LiVO2F2 in I41md | r2SCAN+rVV10 | formation enthalpy -2.8 eV per atom
ScNi3B2 in P6222, hexagonal | r2SCAN | modulus of rigidity (G) 92 GPa | Young's modulus E 242 GPa
SrPd5Sb3 in Cmcm, orthorhombic, no spin | r2SCAN | formation enthalpy -0.6 eV per atom
PtIBr in P21/c, monoclinic | r2SCAN+D4 | formation enthalpy -0.2 eV per atom
WOsGe in F-43m | r2SCAN | calculated density 14.38 g/cm³ | cohesive energy 6.65 eV per atom | electronic density of states at the Fermi level N(EF) 0.047 per eV per atom
Cs3Fe2W9O30 in P1, triclinic, ion: Cs, by: vacancy, directions: 1 | a learned potential (on structures that it relaxed and DFT didn't) | Cs vacancy migration barrier along the lowest-energy path (machine-learning potential) 0.95 eV
Ca3Ir3ZnGe4 in R3m, no spin | r2SCAN | cell volume per atom 20 Å^3/atom
BaLa2CuO5 in P4/mbm, tetragonal | r2SCAN | calculated density 6.76 g/cm³ | energy above the lowest-energy combination of other phases -13 meV per atom | cohesive energy 6.00 eV per atom
MnP-type iron monoarsenide in Pnma, orthorhombic | r2SCAN with spin-orbit coupling in second variation | orbital magnetic moment of the most magnetic atom (r2SCAN) 0.047 μ_B
Ba2LaBiO6 in Fm-3m, cubic | r2SCANh | net magnetization 0.0 Bohr magnetons per atom
Ba2NbMoO6 in Fm-3m, cubic | r2SCAN+U | calculated density 6.67 g/cm³ | energy above the lowest-energy combination of other phases -74 meV per atom
Cu2MgO4 in Imma | r2SCAN | cell volume per atom 10 Å^3/atom
Bi2CoMnO6 in R3, rhombohedral | r2SCAN | calculated density 8.74 g/cm³ | cohesive energy 4.44 eV per atom
KCoO2 in P4/nmm | r2SCAN | maximum local moment m_max 2.59 μ_B | volume magnetization μ0M 0.00 T
KNa2AuO2 in Pnnm | r2SCAN+rVV10 | incompressibility 38 GPa
MnCuGe in F-43m, cubic, transition: Curie | PBE force theorem, mean field | mean-field TC from force-theorem exchange parameters 931 K
zirconium silicon selenide in P4/nmm, tetragonal | PBE | formation enthalpy -1.1 eV per atom
strontium difluoride in P42/mnm, tetragonal | r2SCAN | cell volume per atom 19 Å^3/atom [measured: SrF2 (Fm-3m): volume = 15.54 Å³/atom (diffraction)]
CaAgI3 in P-3m1, trigonal | HSE06 | calculated smallest direct band-gap energy Eg,dir 3.24 eV
BaOs2O6 in Amm2, orthorhombic | r2SCAN | calculated density 8.21 g/cm³ | energy above the lowest-energy combination of other phases 50 meV per atom | cohesive energy 5.57 eV per atom
Zn3In2S6 in P3m1, trigonal | PBE | cell volume per atom 22 Å^3/atom [measured: volume = 22.29 Å³/atom (diffraction)]
RbSr2Tl in Fm-3m, cubic | r2SCAN | cell volume per atom 40 Å^3/atom
Cs2CeHgI6 in Fm-3m, cubic | r2SCAN+U | maximum local moment m_max 1.13 μ_B | volume magnetization μ0M 0.05 T | spin polarization ratio at the Fermi energy (absolute value) 14 % | energy advantage of parallel spin alignment over the best alternative arrangement 15 meV per magnetic atom
K3Ni2F8 in Pmma, orthorhombic | HSE06 | maximum local moment m_max 1.72 μ_B | volume magnetization μ0M 0.00 T | energy advantage of parallel spin alignment over the best alternative arrangement -54 meV per magnetic atom